Simulation summary

DFT (r2SCAN) run on In₅NP₂As₂ (space group R3m), at 1 GPa (remark: without LO-TO splitting) finished: highest-frequency Γ mode without LO–TO splitting = 515 1/cm
DFT (PBEsol) run on Al₅N₂P₂As (space group R3m), -3% uniaxial strain along [1-100] (remark: without LO-TO splitting) finished: highest-frequency Γ mode without LO–TO splitting = 700 1/cm
PET-OMAD-S (machine-learned potential) run on Ga₄B₃P₇ (space group R3m) (remark: without LO-TO splitting) finished: highest-frequency Γ mode without LO–TO splitting = 712 1/cm
DFT (PBEsol) run on ZrCuSn (space group P6₃mc), +1% biaxial strain in the (0001) plane (remark: without LO-TO splitting) finished: highest-frequency Γ mode without LO–TO splitting = 209 1/cm
DFT (PBEsol) run on rock salt calcium oxide (space group Fm3̄m), -3% biaxial strain in the (111) plane (remark: without LO-TO splitting) finished: highest-frequency Γ mode without LO–TO splitting = 311 1/cm [measured: unstrained CaO (Fm-3m): highest zone-centre phonon 295 cm⁻¹ (infrared dielectric response)]
DFT (PBEsol) run on HfNb₃Se₆ (space group R3̄) (remark: without LO-TO splitting) finished: highest-frequency Γ mode without LO–TO splitting = 271 1/cm
PET-OMat-S (machine-learned potential) run on NbVFe (space group Imma), +2.4% biaxial strain in the (010) plane, other dimensions held (remark: without LO-TO splitting) finished: highest-frequency Γ mode without LO–TO splitting = 335 1/cm
DFT (PBEsol) run on MgRuZn (space group Imma) (remark: without LO-TO splitting) finished: highest-frequency Γ mode without LO–TO splitting = 323 1/cm
DFT (r2SCAN) run on Ga₂CS (space group I4̄2d), -2.4% biaxial strain in the (100) plane (remark: without LO-TO splitting) finished: highest-frequency Γ mode without LO–TO splitting = 723 1/cm
hybrid DFT (HSE06) run on Al2PAsO8 (space group Cmmm) (remark: without LO-TO splitting) finished: highest-frequency Γ mode without LO–TO splitting = 912 1/cm
DFT (PBEsol) run on Zr₄AsN₂S (space group P6̄m2) (remark: without LO-TO splitting) finished: highest-frequency Γ mode without LO–TO splitting = 512 1/cm
DFT (r2SCAN) run on MgCd₅Te₆ (space group C222), +1.5% shear strain between [010] and [001] (remark: without LO-TO splitting) finished: highest-frequency Γ mode without LO–TO splitting = 248 1/cm
DFT (r2SCAN) run on magnesium nitride (space group P6₃/mmc), -0.75% biaxial strain in the (0001) plane (remark: without LO-TO splitting) finished: highest-frequency Γ mode without LO–TO splitting = 680 1/cm
DFT (r2SCAN) run on ordered Mg₀.₅Cd₀.₅O (space group R3m), at 8 GPa (remark: without LO-TO splitting) finished: highest-frequency Γ mode without LO–TO splitting = 628 1/cm
PET-MAD-S 1.6 (machine-learned potential) run on ZrTaW8 (space group P-1) (remark: without LO-TO splitting) finished: highest-frequency Γ mode without LO–TO splitting = 253 1/cm
DFT (r2SCAN) run on ordered InSb₀.₅P₀.₅ (space group P4̄m2) (remark: without LO-TO splitting) finished: highest-frequency Γ mode without LO–TO splitting = 279 1/cm
SevenNet-l3i5 (machine-learned potential) run on germanium diselenide (space group I4/mcm), on the lattice of PbSe2 (remark: without LO-TO splitting) finished: highest-frequency Γ mode without LO–TO splitting = 243 1/cm
DFT (PBEsol) run on Na2LiGaI4 (space group I4/mmm) (remark: without LO-TO splitting) finished: highest-frequency Γ mode without LO–TO splitting = 200 1/cm
PET-OMat-S (machine-learned potential) run on Mn₅Ge (space group Cmmm) (remark: without LO-TO splitting) finished: highest-frequency Γ mode without LO–TO splitting = 287 1/cm
DFT (PBEsol) run on W2N (space group P63/mmc), +1.5% biaxial strain in the (10-10) plane (remark: without LO-TO splitting) finished: highest-frequency Γ mode without LO–TO splitting = 553 1/cm
DFT (PBEsol) run on ordered Zr₀.₅Ti₀.₅Zn₂ (space group Pmmm) (remark: without LO-TO splitting) finished: highest-frequency Γ mode without LO–TO splitting = 263 1/cm
DFT (r2SCAN) run on SrPdGe₃ (space group I4mm), at 5 GPa (remark: without LO-TO splitting) finished: highest-frequency Γ mode without LO–TO splitting = 239 1/cm
DFT (r2SCAN) run on SnSi3 (space group P-4m2), at 1 GPa (remark: without LO-TO splitting) finished: highest-frequency Γ mode without LO–TO splitting = 466 1/cm
DFT (r2SCAN) run on orthorhombic TiPd martensite, +3.38% shear strain between [001] and [100] (remark: without LO-TO splitting) finished: highest-frequency Γ mode without LO–TO splitting = 247 1/cm
DFT (PBEsol) run on GaAuBi₂ (space group R3m), at 1.5 GPa (remark: without LO-TO splitting) finished: highest-frequency Γ mode without LO–TO splitting = 177 1/cm
PET-OMat-S (machine-learned potential) run on AgCuCdSiSe₄ (space group I4̄) (remark: without LO-TO splitting) finished: highest-frequency Γ mode without LO–TO splitting = 383 1/cm
PBEsol+U run on Cs₂VMnF₆ (space group Fm3̄m), on the lattice of Rb2VMnF6 (remark: without LO-TO splitting) finished: highest-frequency Γ mode without LO–TO splitting = 490 1/cm
DFT (r2SCAN) run on KCaBiI₆ (space group P312) (remark: without LO-TO splitting) finished: highest-frequency Γ mode without LO–TO splitting = 178 1/cm
HSE12 run on Mn2FeGa (space group F-43m) (remark: doubtful; without LO-TO splitting) finished: highest-frequency Γ mode without LO–TO splitting = 220 1/cm
SevenNet-0 (machine-learned potential) run on LaMnSi (space group P4/nmm), on the lattice of LaMnGe (remark: without LO-TO splitting) finished: highest-frequency Γ mode without LO–TO splitting = 302 1/cm
DFT (r2SCAN) run on B3 aluminum arsenide, -0.75% biaxial strain in the (001) plane (remark: without LO-TO splitting) finished: highest-frequency Γ mode without LO–TO splitting = 363 1/cm [measured: unstrained AlAs (zinc blende, F-43m): highest zone-centre phonon 363 cm⁻¹ (Raman)]
PET-OMAD-S (machine-learned potential) run on Sn₂S (space group P6₃/mmc) (remark: without LO-TO splitting) finished: highest-frequency Γ mode without LO–TO splitting = 154 1/cm